At the HSE06 level, W3Mo5 (C2) shows a theoretical band gap of 0.00 eV.
According to HSE06, Ag₂CaAs₂ (I4/mmm) has a theoretical band gap of 0.00 eV.
According to PBE0-1/3, Ga2PAs (P3m1) (+3.38% shear strain between [11-20] and [1-100]) has a theoretical band gap of 2.62 eV. When unstrained Ga2PAs (alloy, F-43m) is measured, the band gap is 2.0 eV (300 K).
According to LC-ωPBE, AlScYN₃ (P3m1) (+2.4% uniaxial strain along [1-100]) has a theoretical band gap of 6.18 eV.
According to HISS, Ta3Ru (Pm-3n) has a theoretical band gap of 0.00 eV.
According to HSEsol, TeO₂ (Fdd2) (-1% uniaxial strain along [010]) has a theoretical band gap of 4.35 eV. Experiment gives unstrained TeO2 (P41212) a band gap of 3.58 eV (powder, 295 K, diffuse reflectance).
At the GW (G0W0@r2SCAN) level, HfZr2TiO8 (P-42m) (-1% biaxial strain in the (100) plane) shows a theoretical band gap of 5.39 eV.
According to r2SCAN, Al₂CoRu (Fm3̄m) has a theoretical band gap of 0.00 eV.
According to HSE06, PtPd3 (P-6m2) has a theoretical band gap of 0.00 eV.
At the HSE12 level, YTiB4 (P6/mmm) (on the lattice of YZrB4) shows a theoretical band gap of 0.00 eV.
According to r2SCAN+rVV10, ordered Hg₀.₂₅Cd₀.₇₅S₀.₂₅Te₀.₇₅ (Amm2) (remark: doubtful: the gap is so narrow that the bands may be crossed or inverted) has a theoretical band gap of 0.09 eV.
According to LDA, ScGaN2 (Pmm2) (on the lattice of ScInN2) has a theoretical band gap of 0.64 eV.
At the HSE06 level, HfNbNi (Ima2) (on the lattice of TaNbNi) shows a theoretical band gap of 0.00 eV.
According to MS-B86bl, Cu₃Ni (I4/mmm) has a theoretical band gap of 0.00 eV. When Cu0.75Ni0.25 (alloy, Fm-3m) is measured, the band gap is 0 eV (metallic, no gap).
At the PBEsol level, Pb6CdSe7 (I4/mmm) shows a theoretical band gap of 0.30 eV.
According to rMS-RPBEl, InCu₂Y (Fm3̄m) (on the lattice of HfCu2In) has a theoretical band gap of 0.00 eV.
At the LDA level, RhIr₂ScB₂ (Cmmm) shows a theoretical band gap of 0.00 eV.
At the r2SCAN level, Mg₃Hg₄Se₂Te₅ (R3m) shows a theoretical band gap of 0.00 eV.
According to PBEsol+DMFT, CrRh2 (P63/mmc) (+2% biaxial strain in the (11-20) plane) has a theoretical band gap of 0.00 eV.
At the HSE06+D3(BJ) level, InBi₃S₆ (R3m) shows a theoretical band gap of 1.27 eV.
At the TASK level, GaSc₂N₃ (P3̄m1) (-1% biaxial strain in the (0001) plane) shows a theoretical band gap of 1.66 eV.
At the HSE06 level, Al₄GaN₂As₃ (I4̄m2) shows a theoretical band gap of 0.00 eV.
At the HSEsol+SOC level, K2NiF4-type Rb2ZnF4 (I4/mmm) shows a theoretical band gap of 6.73 eV.
At the GLLB-SC level, AgCa₂LiBr₆ (R3) shows a theoretical band gap of 5.70 eV.
At the HSE12s level, AlIn₅ (C2/m) (remark: doubtful: it relaxed to a cell whose proportions differ from the given one's by over 8%) shows a theoretical band gap of 0.00 eV.
At the HSE03 level, Pt₈Co (I4/mmm) (+1.5% biaxial strain in the (001) plane, other dimensions held) shows a theoretical band gap of 0.00 eV.
At the HSE06 level, WTa₂N₃ (P6̄2c) (on the lattice of Ta2NbN3) shows a theoretical band gap of 0.00 eV.
According to HSE06, In2Ga2P3As (Cmm2) has a theoretical band gap of 1.40 eV.
At the HSE06 level, CdGeO₃ (R3̄c) shows a theoretical band gap of 2.86 eV.
According to GW (G0W0@r2SCAN), BaSi2 (P4332) (remark: doubtful) has a theoretical band gap of 0.34 eV. When BaSi2 (orthorhombic BaSi2 type, Pnma) is measured, the band gap is 1.3 eV (300 K, indirect).
At the HISS level, ZnLuIn (P6̄2m) shows a theoretical band gap of 0.00 eV.
At the HSE06+D3(BJ) level, GaS (R3̄m) (-2% uniaxial strain along [11-20]) shows a theoretical band gap of 2.40 eV. In experiments on GaS (3-layer polytype, R-3m), the band gap is 2.55 eV (film, room-temperature photoluminescence).